Within rVV10, NOF (#19) (remark: without LO-TO splitting) is found to have a highest-frequency Γ mode without LO–TO splitting of 2000 1/cm.

ordered CaSnAs0.5P0.5 (#99) was studied in r²SCAN, where its unit-cell parameter a equals 4.218 Å, its c equals 8.912 Å, its mass per unit volume equals 4.434 g/cm^3 and its average nearest-neighbour interatomic distance equals 2.652 Å.

Within HISS, SnB2TiO6 (R-3) is found to have a calculated electronic band gap of 3.65 eV.

CaAlSiN3 (#4) was studied in r²SCAN, where its volume equals 11.7 Å³ per atom.

fcc Ag (-1.5% biaxial strain in the (111) plane) was studied in SCAN+rVV10, where its average DOS within approximately ±0.2 eV of the Fermi level equals 0.254 states/eV per atom, its mean Fermi speed equals 14.75 10⁵ m/s, its isotropically averaged Drude plasma energy equals 9.347 eV, its Drude ħω_p (ab-plane component) equals 9.379 eV, its Drude plasma frequency for light polarized along c equals 9.282 eV and its directionally averaged resistivity–mean free path product equals 8.452 10⁻¹⁶ Ω m². In the lab, unstrained Ag (Fm-3m) shows a plasma energy of 9.1 eV (Drude, interband term separate), a plasma energy of 9.01 eV (from infrared optical properties) and a plasma energy of 9.17 eV (Drude fit to measured dielectric function).

AuSi (#62) (on the lattice of AuAl) was studied in HSE06 (remark: without LO-TO splitting), where its highest-frequency Γ mode without LO–TO splitting equals 300 1/cm.

Within SOGGA, BiTeF (#186) (+2% biaxial strain in the (0001) plane, other dimensions held) is found to have a calculated electronic band gap of 1.10 eV.

LaPt3P (#99) was studied in PET-MAD-S 1.6 (machine-learned potential), where its c44 equals 61.29 GPa, its polycrystalline Poisson's ratio ν (Hill average) equals 0.356, its longitudinal sound speed in the polycrystalline material equals 3.892 km/s, its transverse wave speed c_T in a polycrystalline solid equals 1.839 km/s and its Debye characteristic temperature from elastic data equals 233.1 K. In the lab, LaPt3P (tetragonal antiperovskite, P4/nmm) shows a Debye temperature of 218 K (ceramic, calorimetric, specific heat).

PrRhSi (P4/nmm) was studied in r²SCAN (remark: doubtful), where its volume equals 20.6 Å³ per atom.

Within SOGGA, BaTiS3 (#99) (remark: doubtful) is found to have a volume of 21.3 Å³ per atom. As measured, BaTiS3 (P63/mmc) has a volume of 22.92 Å³/atom (diffraction).

Within r²SCAN, wurtzite ZnO (#186) is found to have a volume of 11.9 Å³ per atom. Measurements on it find a volume of 11.90 Å³/atom (293 K, diffraction).

NiSi2 (Fm-3m) was studied in PBEsol (remark: without LO-TO splitting), where its highest-frequency Γ mode without LO–TO splitting equals 330 1/cm.